Calculated properties

Calculations on tetragonal yttrium disilicide with HSE06 yield a volume of 19.1 Å³/atom. Experiment gives YSi2 (P6/mmm) a volume of 17.71 Å³/atom (diffraction). Calculations on Ti2WPt3 (space group P3m1) (at 12 GPa) with EAM (force field) yield a volume of 15.2 Å³/atom. With rMS-RPBEl, we obtain for rhombohedral BiBa2SbO6 a volume of 16.2 Å³/atom. Experimentally, it has a volume of 15.66 Å³/atom (diffraction). Calculations on MoTiS2Te2 (space group P-6m2) with rev-vdW-DF2 yield a volume of 21.6 Å³/atom. Calculations on In5BAs6 (space group Pm) (+1% biaxial strain parallel to (001)) with PBEsol yield a volume of 25.7 Å³/atom. Calculations on CdSiN2 (space group P-6m2) with LDA yield a volume of 13.6 Å³/atom. With HSE06, we obtain for Nb2GaC MAX phase (space group P63/mmc) (-1% uniaxial strain along [0001]) a volume of 14.3 Å³/atom. Calculations on sillimanite (Al2SiO5) with MACE-MPA-0 (machine-learned potential) yield a volume of 10.7 Å³/atom. Measurements on it find a volume of 10.38 Å³/atom (298 K, diffraction). Calculations on IrYGe2 (space group Cmcm) (6 GPa) with PBEsol yield a volume of 18.2 Å³/atom. With r2SCAN, we obtain for SnZrPb2O6 (space group Pmm2) (-1% biaxial strain parallel to (001)) a volume of 14.0 Å³/atom. With PET-MAD-S 1.6 (machine-learned potential), we obtain for MoMgSe4 (space group P2/c) a volume of 23.3 Å³/atom. Calculations on W4CrSc (space group Cm) (3 GPa) with PET-OMAD-S (machine-learned potential) yield a volume of 15.3 Å³/atom. Calculations on PtZr2S6 (space group P-31m) (+2% biaxial strain parallel to (0001)) with r²SCAN+D3(BJ) yield a volume of 22.4 Å³/atom. Calculations on CdHg2La (space group Fm-3m) with PET-MAD-S 1.6 (machine-learned potential) yield a volume of 24.8 Å³/atom. With r2SCAN, we obtain for Cu4Se3 (space group I4_1/amd) a volume of 22.3 Å³/atom. With MS-PBEl, we obtain for NpP (space group Fm-3m) a volume of 21.6 Å³/atom.